Computed values

| formula | space group | theory | calculated band gap Eg [eV] | experiment |
|---|---|---|---|---|
| Ca5Au4 | P21/c | r2SCAN | 0.00 | - |
| cubic Cu63Sb | Fm-3m, #225 | r2SCAN | 0.00 | - |
| A15 Mo3Si | Pm-3n | r2SCAN | 0.00 | band gap = 0 eV (a metal, no gap) |
| Ga(NO2)(NO3)4 | C2 | HSE06 | 3.69 | - |
| palmierite-type Pb3V2O8 | - | HSE06 | 4.32 | - |
| Mg3ZnO4 | P-43m | HSE06 | 4.45 | - |
| orthorhombic CaSnO3 | Cmcm, #63 | r2SCAN | 3.33 | CaSnO3 (Pnma): optical gap = 4.44 eV (at an unstated temperature) |
| cubic Sc7NbN8 | Fm-3m, #225 | HSE06 | 0.00 | - |
| SrPbCl2F2 | P4mm | HSE06 | 5.19 | - |
| PbSnTe2 | P4/mmm | r2SCANh | 0.49 | - |
| monoclinic CsCu3S2 | C2/m, #12 | DD-RSH-CAM with spin-orbit coupling | 2.26 | - |
| monoclinic Cs4Fe2O5 | C2/c, #15 | HSE06 | 3.85 | - |
| WZ InP | - | HSE06 | 1.42 | InP (P63mc): band gap = 1.42 eV (nanostructure, 300 K, photoluminescence) |
| monoclinic Y15FeO16(O2)8 | Cm, #8 | r2SCAN | 2.19 | - |
| NaCdAsO4 | Pnma | HSE06 | 4.06 | - |
| FeF3 | Fd-3m | r2SCAN+U | 3.59 | - |
| triclinic Gd8Lu7VO24 | P-1, #2 | HSE06 | 3.24 | - |
| Ba4Mo3O10 | P21 | HSE06 | 1.26 | - |
| trigonal BaCu2GeS4 | P3_121, #152 | HSE06 | 2.39 | band gap = 2.47 eV (powder) |
| monoclinic Na2CuTaSe4 | C2/c, #15 | DD-RSH-CAM with spin-orbit coupling | 3.53 | - |
| Hg3ZnTe4 | I-42m | HSE06+D3 | 0.59 | - |
| MgSiO3 | Pbcn | HSE06 | 6.63 | MgSiO3 (enstatite, Pbca): band gap = 8.8 eV (300 K, normal-incidence specular reflectance) |
| monoclinic Ag40GeSi7O32 | Cm, #8 | r2SCANh | 1.57 | - |
| orthorhombic GdCuSi2 | Cmcm, #63 | r2SCAN | 0.00 | - |